Simulation summary

crystal & symmetry & case & theory & remark & result & experiment \\
\hline
TaN & P-62m, no. 189 & - & r²SCAN & - & volume per atom 11.4 Å³/atom & volume = 11.34 Å³/atom (diffraction) \\
SbGa2AlN4 & P3m1, no. 156 & - & GGA-PBE & - & Fermi-level density of states 0.372 states/eV per atom & - \\
In2GaAlN4 & Pm, no. 6 & - & GGA-PBE & - & directional harmonic mean hole mass ⟨1/m_h*⟩⁻¹ 0.262 m₀ & - \\
RuMoWTiO8 & Pm, no. 6 & - & GGA-PBE & - & magnetization M 0.02 μ_B/atom & - \\
L12 TaIr3 & Pm-3m, no. 221 & - & r²SCAN & - & cell length a 3.905 Å; mass per unit volume 21.13 g/cc; mean nearest-neighbor separation 2.761 Å & a = 3.889 Å (diffraction), density = 20.6 g/cm³ (approximate) \\
GeSi3O8 & Immm, no. 71 & -1.5% uniaxial strain along [010] & HSE06 & - & theoretical energy gap 6.05 eV & - \\
HfZrO4 & P-4m2, no. 115 & at 5 GPa & GGA-PBEsol & - & theoretical energy gap 4.19 eV & - \\
Sr2TiPbO6 & Amm2, no. 38 & - & HSEsol & - & theoretical minimum direct energy gap 2.806 eV & - \\
TeSe3 & P4/mmm, no. 123 & +0.8% uniaxial strain along [001] & LDA & - & volume per atom 23.6 Å³/atom & - \\
VHfCN & P4/mmm & - & GGA-PBEsol & - & shear sound speed (polycrystalline) 4.315 km s⁻¹; elastic-constant Debye temperature T_D 650.7 K & - \\
Fe3PdPt3Ni5 & Pmmm, no. 47 & - & GGA-PBEsol & - & magnetization M 1.15 μ_B/atom & - \\
RbHgSe & Cmcm & - & GGA-PBE & - & formation energy from the elements -0.44 eV/atom & - \\
GaSc3N4 & Cmmm, no. 65 & - & PET-OMAD-S (machine-learned potential) & - & bulk modulus B_0 201 GPa & - \\
Mg2ZnO3 & P-3m1, no. 164 & -2% uniaxial strain along [0001] & SevenNet-0 (machine-learned potential) & - & strain energy 2.872 meV/atom; applied uniaxial stress (σ > 0 for tension) -4.637 GPa & - \\
CaMg2As2 & P-3m1, no. 164 & +0.8% biaxial strain in the (0001) plane & PET-OMat-S+D3(BJ) (machine-learned potential) & - & volume per atom 22.9 Å³/atom & unstrained CaMg2As2 (P-3m1): volume = 23.26 Å³/atom (diffraction) \\
SnSi4Ge5 & R3m, no. 160 & - & GGA-PBEsol & - & DOS within ~0.2 eV of E_F 0.074 states/eV per atom & - \\
Ta4W4SiCN4 & C222, no. 21 & on the lattice of Ta4Nb4SiCN4 & GGA-PBEsol & - & mean nearest-neighbor separation 2.138 Å; average W-site bond length (5 nearest neighbors) 2.276 Å & - \\
IrPt2PdSi4 & Pm, no. 6 & - & LDA & - & DOS within ~0.2 eV of E_F 0.247 states/eV per atom & - \\
Nb2C & P-3m1 & -0.5% biaxial strain in the (0001) plane & r²SCAN & - & DOS within ~0.2 eV of E_F 0.325 states/eV per atom; strain energy 1.139 meV/atom; mean in-plane normal stress in the tension-positive convention -2.576 GPa & - \\
Co3Ag & Pmmm, no. 47 & - & PW91 & - & theoretical energy gap 0.00 eV & - \\
W2SSe3 & P3m1, no. 156 & +1% uniaxial strain along [1-100], other dimensions held & SevenNet-l3i5+D3(BJ) (machine-learned potential) & - & strain energy 0.925 meV/atom; applied uniaxial stress (σ > 0 for tension) 1.558 GPa & - \\
MoSeTe & P-6m2, no. 187 & P-6m2 order with 7% unlike pairs & LDA & doubtful: it includes the strain energy of another functional's geometry & formation energy from the elements -0.45 eV/atom & - \\
Hf2SiN4 & I-42d, no. 122 & +1.2% biaxial strain in the (001) plane & MACE-MPA-0+D3(BJ) (machine-learned potential) & - & volume per atom 12.3 Å³/atom & - \\
GeBi3SbTe7 & P3m1, no. 156 & - & rev-vdW-DF2 & - & formation energy from the elements -0.18 eV/atom & - \\